{"compound": "BiSbSe3", "space_group": "R3m, rhombohedral", "method": "PBE+D3(BJ)", "G_VRH [GPa]": 25.38, "Hill Young's modulus EH [GPa]": 63.00, "elastic tensor component C11 [GPa]": 90.03, "elastic tensor component C12 [GPa]": 24.50, "elastic tensor component C13 [GPa]": 25.69, "elastic tensor component C33 [GPa]": 48.37}
{"compound": "Ga4YInAl4N10", "space_group": "Pm, monoclinic", "method": "DFT-PBEsol", "electron band mass [m0]": 0.31}
{"compound": "TaSiAs", "space_group": "P4/nmm, tetragonal", "system": "Zr incorporated on the Ta sublattice, dopant: Zr, 12.5%", "method": "DFT-PBE", "near-Fermi-level density of states (DOS, window half-width ≈ 0.4 eV) [states/eV per atom]": 0.255}
{"compound": "nisbite (nickel diantimonide)", "method": "DFT-PBE", "unit cell dimension a [Å]": 5.221, "b-axis lattice constant [Å]": 6.369, "unit-cell parameter c [Å]": 3.896, "density [g/cm^3]": 7.748, "mean nearest-neighbour distance [Å]": 2.557, "shortest nearest-neighbor distance [Å]": 2.557, "experiment": "a = 5.184, b = 6.318, c = 3.481 Å (diffraction, on the paper's own axes), density 8.01 g/cm³ (marcasite, 298 K)"}